First-principles data

According to optB86b-vdW, MoB2 in P6/mmm (on the lattice of VB2) has a density of states within about 0.2 eV of the Fermi level of 0.409 states/eV per atom, a mean Fermi velocity of 7.385 10⁵ m/s, a Drude plasma energy (mean over directions) of 9.048 eV, a Drude plasma energy (in the basal plane) of 8.573 eV, a Drude plasma energy (along c) of 9.930 eV and a resistivity times mean free path, ρλ (mean over directions) of 4.873 10⁻¹⁶ Ω m².

Experimentally, GeTe (Fm-3m) has a volume of 27.16 Å³/atom (diffraction). At the MACE-MPA-0 (machine-learned potential) level, alpha-germanium telluride in R3m shows a volume of 28.6 Å³/atom.

According to RPBE, SnN3 in R-3m (remark: doubtful) has a density of states within about 0.2 eV of the Fermi level of 0.146 states/eV per atom.

At the GGA-PBEsol level, SrZn2As2 in P-3m1 (on the lattice of SrZn2Sb2) (remark: doubtful) shows a density of states within about 0.2 eV of the Fermi level of 0.036 states/eV per atom.

According to GGA-PBEsol, rock-salt ZrC in Fm-3m (-1.5% biaxial strain in the (001) plane) has a resistivity times mean free path, ρλ (along c) of 30.30 10⁻¹⁶ Ω m², an energy relative to the unstrained cell of 10.50 meV/atom and a mean in-plane stress, positive in tension of -9.147 GPa.

According to WC, MgHgS2 in P-4m2 has a hole mass (harmonic mean over directions) of 0.339 m_e.

At the PBE+D3(BJ) level, cristobalite-type BPO4 in I-4 (at 1.5 GPa) shows a mean electron effective mass of 0.65 m_e.

According to PET-OMAD-S (machine-learned potential), PbFCl-type SrFBr has a volume of 21.2 Å³/atom.

In the lab, Cs2SnCl6 (Fm-3m) at ambient pressure shows an optical gap of 4.89 eV (powder, diffuse reflectance). According to GLLB-SC, vacancy-ordered double perovskite Cs2SnCl6 in Fm-3m (at 4.5 GPa) has a theoretical smallest direct gap of 4.387 eV.

Measurements on CdS (F-43m) find a volume of 24.81 Å³/atom (diffraction). At the PET-MAD-S 1.6 (machine-learned potential) level, cadmium sulfide in P63/mmc shows a volume of 20.5 Å³/atom.

At the PET-OMAD-S (machine-learned potential) level, LiCu2Si in Fm-3m shows a longitudinal speed of sound in a polycrystal of 5.456 km/s, a transverse speed of sound in a polycrystal of 2.915 km/s and an elastic Debye temperature of 430.0 K.

According to PBEsol+D3(BJ), GaAlP2 in P3m1 has a formation energy of -0.42 eV/atom.

At the GGA-PBEsol level, lithium metaphosphate in R-3c (remark: without LO-TO splitting) shows a highest zone-center phonon frequency of 1212 cm-1.

According to LDA, NbRe2 in P-3m1 has a volume of 15.4 Å³/atom.

Experiment gives NbAs (I41md) a Debye temperature of 450 K (Weyl semimetal phase, single crystal, calorimetric, thermal relaxation calorimetry). According to PET-OMAD-S (machine-learned potential), niobium arsenide in I41md has an elastic constant C44 of 76.70 GPa, a Poisson's ratio (Hill average) of 0.290, a longitudinal speed of sound in a polycrystal of 5.618 km/s, a transverse speed of sound in a polycrystal of 3.053 km/s and an elastic Debye temperature of 392.8 K.

At the r²SCAN level, HfMoN2 in P-6m2 shows a density of states within about 0.2 eV of the Fermi level of 0.549 states/eV per atom, a mean Fermi velocity of 2.640 10⁵ m/s, a shear modulus (Hill average) of 137.4 GPa, a Young's modulus (Hill average) of 358.1 GPa, an elastic constant C11 of 497.1 GPa and an elastic constant C12 of 198.5 GPa.

According to r²SCAN, ZrVC2 in R-3m has a formation energy of -0.72 eV/atom.

According to GGA-PBEsol, Na4Mg3ZnAs4 in I-42m (remark: doubtful) has a static dielectric constant of 17.6.

According to GGA-PBEsol, rubidium hexafluoronickelate(IV) in Fm-3m has a lowest optical phonon at the zone centre (negative if imaginary) of 79.37 cm⁻¹.

At the PBE0@PBE level, InAl2As2Sb in I-4m2 (using the GaAl2As2Sb cell parameters) shows a theoretical band gap of 2.26 eV.

Measurements on ZrO2 (P42/nmc) at ambient pressure find a volume of 11.16 Å³/atom (diffraction). According to rigid-ion Morse (force field), zirconia in P42/nmc (pressure: 2.5 GPa) (remark: doubtful: this method may have relaxed the cell to another structure than the given one) has a volume of 10.9 Å³/atom.

According to GGA-PBEsol, CsCl-type LaCd (pressure: 2 GPa) has a theoretical band gap of 0.00 eV.

According to PET-OMAD-S (machine-learned potential), PtCu2 in Fd-3m has a volume of 12.4 Å³/atom.

Experimentally, TiAl (tetragonal P4/mmm) has a = 2.826, c = 4.074 Å (phase in multiphase Dy-doped Ti-Al alloy, XRD Rietveld refinement). Experimentally, unstrained TiAl (L1_0, P4/mmm) has a density of 3.89 g/cm³. At the GGA-PBEsol level, γ-titanium aluminide (-1.5% isotropic strain within the (001) plane) shows a lattice constant a of 2.756 Å, a lattice constant c of 4.099 Å, a density of 3.993 g/cm³, a mean distance to the nearest neighbour of 2.756 Å, a shortest distance from Ti to its first shell of neighbours of 2.756 Å and a longest distance from Ti to its first shell of neighbours of 2.828 Å.